Computed values

| Crystal | Symmetry | System | expt. | Theory | Remark | Result |
|---|---|---|---|---|---|---|
| ordered In0.5Ga0.5Te0.5Se0.5 | Ima2 | - | - | RPBE | doubtful: it includes the strain energy of another functional's geometry | E_form -0.4 eV/atom |
| vacancy-ordered double perovskite cesium platinum iodide | - | (111) plane strained biaxially by +1.6% | unstrained Cs2PtI6 (Fm-3m): volume = 38.59 Å³/atom (diffraction) | r2SCAN+rVV10 | - | atomic volume 42 Å³/atom |
| tungsten | - | (110) plane strained biaxially by +1.5% | - | PW91 | - | density of states within about 0.2 eV of the Fermi energy 0.469 states/eV per atom; average electron speed at the Fermi level 7.840 10⁵ m/s; strain energy Es 10.47 meV atom⁻¹; mean biaxial stress (tension positive) 7.017 GPa |
| AlCMn3 | Pm-3m | - | ordered moment = 1.25 μB (perovskite type, for Mn) | PBE | - | density of states within about 0.2 eV of the Fermi energy 0.758 states/eV per atom; spin polarization around the Fermi energy -41.74 %; highest spin moment of any atom 1.346 μ_B; free-carrier plasma energy averaged over all directions 3.378 eV; orientation-averaged ρλ product 11.65 10⁻¹⁶ Ω m² |
| Cl3In2K | Immm | - | - | PBE0 | - | theoretical smallest direct gap 3.365 eV |
| ordered Sn0.5Ge0.5Se2 | Cmmm | - | - | PBE | - | E_form 0.0 eV/atom |
| MoN6V5 | P-6m2 | with the lattice vectors of Nb5MoN6 | - | SCAN | - | density of states within about 0.4 eV of the Fermi energy 0.306 states/eV per atom |
| BiF2NiO2 | C2/c | - | - | r2SCAN | - | theoretical Eg sampled on the k-grid (possibly larger than the full-zone gap, set to 0 when less than 0.1 eV) 0.12 eV |
| MoRh | R-3m | (0001) plane strained biaxially by -1% | unstrained MoRh (phase not stated): band gap = 0 eV (a metal, no gap) | WC | - | theoretical electronic band gap 0.0 eV |
| Mg6As3Bi | R-3m | - | - | PET-OMat-S (machine-learned potential) | - | E_form -0.4 eV/atom |
| C2HfP2Ta3 | P3m1 | - | - | MACE-MPA-0 (machine-learned potential) | - | bulk modulus B0 228 GPa |
| NiRu | C2/m | - | - | PET-OMat-S (machine-learned potential) | - | atomic volume 12 Å³/atom |
| CoFe2Ni | R-3m | - | - | LAK | - | net spin moment 2.0 μB per atom |
| MgO4Sr3 | P4/mmm | - | - | PBE | doubtful: it includes the strain energy of another functional's geometry | E_form -2.5 eV/atom |
| C2N3Ta5 | R-3m | - | - | r2SCAN | - | E_form -0.9 eV/atom |
| In3Ni2 | P-3m1 | (0001) plane strained biaxially by -2% | unstrained In3Ni2 (P-3m1): volume = 17.65 Å³/atom (diffraction) | LDA | - | atomic volume 16 Å³/atom |